First-principles data

Compound & Symmetry & System & experiment & Theory & Remark & Result \\
\hline
Li$_8$VO$_6$ & R-3, No. 148 & - & - & DFT-PBEsol & - & volume per atom 8.1 Å³ per atom \\
HfGeO$_4$ & Cmmm, No. 65 & - & - & DFT-PBEsol & - & computed smallest direct gap 1.584 eV \\
Sb$_2$S$_3$ & - & two-dimensional (2D) nanosheet, uniaxial strain ε$_{yy}$ = -2%, y in-plane and ⊥ shortest lattice vector & - & DFT-r2SCAN & - & valence band maximum below the vacuum level 5.49 eV \\
Pb$_2$Sn$_4$S$_3$Se$_3$ & P2/m, No. 10 & ε$_{biax}$ = -1.6% in the (001) plane & - & DFT-PBEsol & - & lattice parameter along the a axis 7.121 Å; b lattice parameter 4.109 Å; length of lattice vector c 10.39 Å; mass per unit volume 6.674 g/cm^3; average nearest-neighbor distance ⟨d$_{NN}$⟩ 2.922 Å; shortest Sn–neighbor distance in the first coordination shell 2.903 Å \\
MgP$_2$H$_8$ & P-3m1, No. 164 & - & - & DFT (LDA) & doubtful: it relaxed to a cell whose proportions differ from the given one's by over 8% & volume per atom 8.6 Å³ per atom \\
ZrSnSe$_4$ & C2/m, No. 12 & - & - & r²SCAN+D3(BJ) & - & volume per atom 26.1 Å³ per atom \\
HfTi7Si8 & Pm & -2.4% uniaxial strain along [100] & - & PET-MAD-S 1.6 (machine-learned potential) & - & volume per atom 14.9 Å³ per atom \\
Co2FeAl & Fm-3m & - & CoFe0.5Al0.5 (Pm-3m): ordered moment 2.68 μB (film, 10 nm, for Fe, 300 K, XMCD sum rules) & PBE+rVV10L & - & mean carrier speed at the Fermi energy 6.402 10⁵ m/s; highest spin magnetic moment among all atomic sites 2.749 μB \\
K$_2$Se & P6$_3$/mmc, No. 194 & under an applied pressure of 0.5 GPa & - & WC & - & hole effective mass (harmonic mean over directions) 0.564 m_0 \\
Ti3Mo3Al2C4 & P3m1 & at 2.5 GPa & - & DFT-r2SCAN & - & DOS within ~0.4 eV of E$_F$ 0.401 states/eV per atom \\
K$_2$BiNbO$_6$ & P4/mmm, No. 123 & - & - & SevenNet-0 (machine-learned potential) & - & single-crystal elastic constant C44 61.57 GPa; Poisson's ratio (Voigt–Reuss–Hill average) 0.209; polycrystalline longitudinal sound velocity 6.245 km s⁻¹; shear sound speed (polycrystalline) 3.789 km s⁻¹; Θ$_D$ (elastic) 511.8 K \\
Cu2HgSiSe4 & I-4 & - & - & PET-OMat-S (machine-learned potential) & - & G$_{VRH}$ 22.04 GPa; Hill Young's modulus E$_H$ 58.61 GPa; single-crystal elastic constant C11 75.66 GPa; single-crystal elastic constant C12 45.83 GPa; single-crystal elastic constant C13 49.32 GPa; single-crystal elastic constant C33 75.50 GPa \\
Ge4S2SeTe & Pm & +1% biaxial strain in the (001) plane & - & DFT (LDA) & - & conduction-band effective mass 0.24 m_0 \\
Hf3Si3N8 & Pm & - & - & DFT-PBE & doubtful & hole effective mass (harmonic mean over directions) 1.537 m_0 \\
Pb$_2$GaTaN$_4$ & P4mm, No. 99 & - & - & MACE-MPA-0+D3(BJ) (machine-learned potential) & - & ΔH$_f$ -0.24 eV per atom \\
antifluorite Be$_2$C & - & under uniaxial strain of -1.5% in the [111] direction & - & HSE06@PBE & - & computed energy gap 1.89 eV \\
La$_3$YAl$_4$O$_{12}$ & Im-3m, No. 229 & under an applied pressure of 6 GPa & - & PET-OMat-S (machine-learned potential) & - & lowest zone-centre optic mode frequency (negative when imaginary) -125.5 1/cm \\
defect chalcopyrite CdGa2Se4 & I-4 & +2% biaxial strain in the (110) plane & unstrained CdGa2Se4 (I-4): electron mass 0.14 m_e (single crystal, 13 K, analysis of measured exciton spectra) & DFT-r2SCAN & - & conduction-band effective mass 0.16 m_0 \\
Sc4YInN6 & Pm & - & - & HSE06+D3(BJ)-ATM & - & computed energy gap 1.56 eV \\
W$_3$Co$_8$Al & R3m, No. 160 & - & - & PET-OMat-S (machine-learned potential) & - & volume per atom 11.9 Å³ per atom \\
Ba3Lu2S6 & I4/mmm & - & - & PET-OMAD-S (machine-learned potential) & - & bulk elastic modulus 49 GPa \\
CuAlCl$_2$Br$_2$ & Cm, No. 8 & - & - & PBE+D3(BJ) & - & mass per unit volume 3.825 g/cm^3; average nearest-neighbor distance ⟨d$_{NN}$⟩ 2.395 Å; lattice parameter along the a axis 12.05 Å; b lattice parameter 3.576 Å; length of lattice vector c 6.552 Å; lattice angle β of the conventional cell 98.91 degrees \\
NaLiNb$_2$O$_6$ & R3, No. 146 & - & - & WC & - & computed energy gap 3.27 eV \\
LuScTa$_2$O$_8$ & P2, No. 3 & - & - & HSE03 & - & computed smallest direct gap 5.494 eV \\